Computed values

fcc Cu; r²SCAN; C44: 89.40 GPa; Poisson's ratio (Voigt–Reuss–Hill average): 0.342; longitudinal wave speed c_L in a polycrystal: 5.064 km s⁻¹; polycrystalline transverse sound velocity: 2.483 km s⁻¹; Debye characteristic temperature from elastic data: 367.9 K; vs measured: C44 = 75.4 GPa (cubic, single crystal, 298 K), Poisson's ratio = 0.35 (fcc, 293 K), longitudinal speed of sound = 4660 m/s (sheet, grade M-1, acoustic wave velocities), transverse speed of sound = 2270 m/s, or 2.27 km/s (298 K, rolled), Debye temperature = 320 K (calorimetric)
MgCdZnSe3 (P3m1), constrained to the MgCdZnS3 lattice; GGA-PBEsol; mean nearest-neighbour (NN) spacing: 2.577 Å; average distance from the Se site to its 6 nearest neighbors: 2.606 Å
SnSi2 (C2/m), -1% uniaxial strain along [001]; MACE-MPA-0 (machine-learned potential); atomic volume: 24.5 A^3/atom
Sc4InN5 (Immm); r²SCAN; enthalpy of formation: -1.72 eV atom⁻¹
LaSi2 (P6/mmm); r²SCAN; atomic volume: 21.6 A^3/atom
FeCoNi (I4mm); r²SCAN; atomic volume: 11.1 A^3/atom
SnP (P-3m1); PBE+D3 (remark: doubtful: it includes the strain energy of another functional's geometry); enthalpy of formation: -0.02 eV atom⁻¹
C, sheet, -3% uniaxial strain along a shortest lattice vector; LDA (remark: doubtful); work function Φ: 4.38 eV
InAl2N3 (P3m1), -3% uniaxial strain along [1-100]; GGA-PBEsol; atomic volume: 11.9 A^3/atom
KSn2AsBr2 (P-6m2); r²SCAN; atomic volume: 31.2 A^3/atom
La5Pb3Cl (P63/mcm); PBE+D3(BJ); theoretical energy band gap: 0.00 eV
MgAl2ZrO6 (R32), under 4.5 GPa; GGA-PBE; volumetric strain: -2.281 %
Zn2SSe (P-4m2), -0.75% equibiaxial strain in (110); GGA-PBE; minimum optical phonon frequency ω_min at the Γ point (imaginary modes negative): 78.49 cm-1; average ε_∞: 6.600; n_avg (long-wavelength limit, mean over directions): 2.569
defect chalcopyrite HgGa2S4 (I-4); PET-OMat-S (machine-learned potential); atomic volume: 23.7 A^3/atom; vs measured: volume = 22.21 Å³/atom (diffraction)
Sn2GeSi (Pmm2); MS2 (remark: doubtful); electronic density of states near the Fermi level (within about 0.2 eV): 0.031 states/eV per atom
WMoS4 (P-6m2), ε = +3% along [11-20], all other strain components zero; r²SCAN; theoretical minimum vertical band gap: 1.494 eV; vs measured: unstrained Mo0.5W0.5S2 (alloy, 2H, P63/mmc): smallest direct gap = 1.94 eV (80 K, reflectance spectroscopy)